Computed values

We ran LDA (VWN) on MnZn<sub>3</sub> [Pm-3m] (remark: not the ground state) and found that its density of states within about 0.2 eV of the Fermi level is 0.556 states/eV per atom, its mean Fermi velocity is 4.342 10⁵ m/s, its spin polarisation near the Fermi level is -2.28 % and its largest spin moment on one atom is 2.349 μB. Measurements on MnZn3 (α) find an ordered moment of 2.5 μB (for Mn, neutron diffraction). When Pb<sub>5</sub>CdTe<sub>6</sub> [C2/m] is calculated with PW91, the volume is 34.2 Å³ per atom. We ran GGA-PBEsol on Si [Ia-3] (at 1.5 GPa) (remark: without LO-TO splitting) and found that its highest zone-center phonon frequency is 479 cm⁻¹. In experiments on Si (diamond, Fd-3m) at ambient pressure, the highest zone-centre phonon is 520.2 cm⁻¹ (single crystal, 298 K, Raman scattering). We ran HSE on a 2D form of SnSSe (fixed WSSe cell) (remark: doubtful: this k-mesh is coarse for a metal) and found that its work function is 5.62 eV. When B<sub>6</sub>N<sub>5</sub>As [R32] is calculated with rVV10, the hole mass (harmonic mean over directions) is 0.432 m_e, the shear modulus (Hill average) is 65.85 GPa, the Young's modulus (Hill average) is 164.8 GPa, the elastic constant C11 is 669.5 GPa and the elastic constant C12 is 179.3 GPa. When Cd<sub>3</sub>In<sub>2</sub>GeO<sub>8</sub> [Cm] (-3% uniaxial deformation along [100]) is calculated with DFT-LDA, the mean electron effective mass is 0.16 electron masses. We ran GGA-PBEsol on CuCoPtNi [Pmmm] (biaxially strained by -1.5% in the (100) plane) and found that its computed band gap is 0.00 eV. We ran GGA-PBEsol on Zr<sub>5</sub>CN<sub>4</sub> [R-3m] and found that its density of states within about 0.2 eV of the Fermi level is 0.302 states/eV per atom. We ran GGA-PBEsol on GeSi3O8 [C2] and found that its computed smallest direct gap is 4.762 eV. When Cd<sub>6</sub>S<sub>2</sub>SeTe<sub>3</sub> [Cm] (+2% equibiaxial strain in (001), other strain components zero) is calculated with DFT-LDA, the mean electron effective mass is 0.05 electron masses. We ran GGA-PBEsol on MgZn<sub>3</sub>O<sub>4</sub> [P3m1] (biaxially strained by -1% in the (10-10) plane) and found that its hole mass (harmonic mean over directions) is 0.683 m_e, its energy relative to the unstrained cell is 1.457 meV/atom and its mean in-plane stress, positive in tension is -1.787 GPa. We ran GGA-PBEsol on Pt<sub>3</sub>Zn<sub>3</sub>Sn<sub>2</sub> [Pmm2] (+1% uniaxial deformation along [100]) and found that its volume is 16.4 Å³ per atom. When Ag2PbGeO4 [P-3m1] is calculated with r²SCAN, the formation energy is -0.64 eV per atom. We ran PET-OMat-S+D3(BJ) (machine-learned potential) on HfSnS<sub>2</sub>Se<sub>2</sub> [P3m1] (biaxially strained by -1.5% in the (0001) plane) and found that its energy relative to the unstrained cell is 5.348 meV/atom and its mean in-plane stress, positive in tension is -2.383 GPa. We ran r²SCAN on zinc-blende SiGe and found that its volume is 21.5 Å³ per atom. When SiGe<sub>5</sub>N<sub>8</sub> [Cc] (biaxially strained by -0.8% in the (001) plane) is calculated with GGA-PBEsol, the volume is 12.0 Å³ per atom. When matlockite (PbFCl) [P4/nmm] (biaxially strained by -0.75% in the (001) plane) is calculated with CHGNet 0.3.0 (machine-learned potential), the lowest optical phonon at the zone centre (negative if imaginary) is 37.39 cm⁻¹. We ran DFT-LDA on In<sub>4</sub>ScYAs<sub>5</sub>N [P3m1] (remark: doubtful: it includes the strain energy of another functional's geometry) and found that its formation energy is -0.34 eV per atom. When alpha-ditin pyrophosphate (biaxially strained by -1.5% in the (001) plane) is calculated with GGA-PBEsol, the lattice constant a is 5.126 Å, the lattice constant b is 9.563 Å, the lattice constant c is 7.278 Å, the density is 4.207 g/cm³, the mean distance to the nearest neighbour is 1.636 Å and the shortest distance from Sn to its first shell of neighbours is 2.105 Å. In experiments on unstrained Sn2P2O7 (amorphous), the density is 4.009 g/cm³ (288.6 K). We ran GGA-PBEsol on Li2PNO2 [Cmc21] (+1% biaxial strain in the (010) plane) and found that its lattice constant a is 9.122 Å, its lattice constant b is 5.370 Å, its lattice constant c is 4.749 Å, its density is 2.594 g/cm³, its mean distance to the nearest neighbour is 1.703 Å and its shortest distance from P to its first shell of neighbours is 1.560 Å. Experiment gives Li2PNO2 (Cmc21) a = 9.069, b = 5.4, c = 4.686 Å (powder X-ray diffraction, on the paper's own axes). When Mn<sub>3</sub>SnN [R-3m] (biaxially strained by +1.5% in the (0001) plane) is calculated with GGA-PBE, the lattice constant a is 5.647 Å, the lattice constant c is 7.024 Å, the density is 7.641 g/cm³, the mean distance to the nearest neighbour is 2.170 Å, the shortest distance from Sn to its first shell of neighbours is 2.823 Å and the longest distance from Sn to its first shell of neighbours is 2.853 Å. We ran PET-MAD-S 1.6 (machine-learned potential) on MoW<sub>2</sub>Se<sub>9</sub> [Cmmm] and found that its bulk modulus is 65 GPa. We ran GGA-PBEsol on a 2D form of CoC<sub>2</sub>N<sub>2</sub>S<sub>2</sub> (in-plane uniaxial ε = +6%, ⊥ shortest lattice translation) and found that its work function is 5.05 eV. We ran PBE+D3(BJ) on BiSbSe<sub>3</sub> [Cm] and found that its formation energy is -0.29 eV per atom.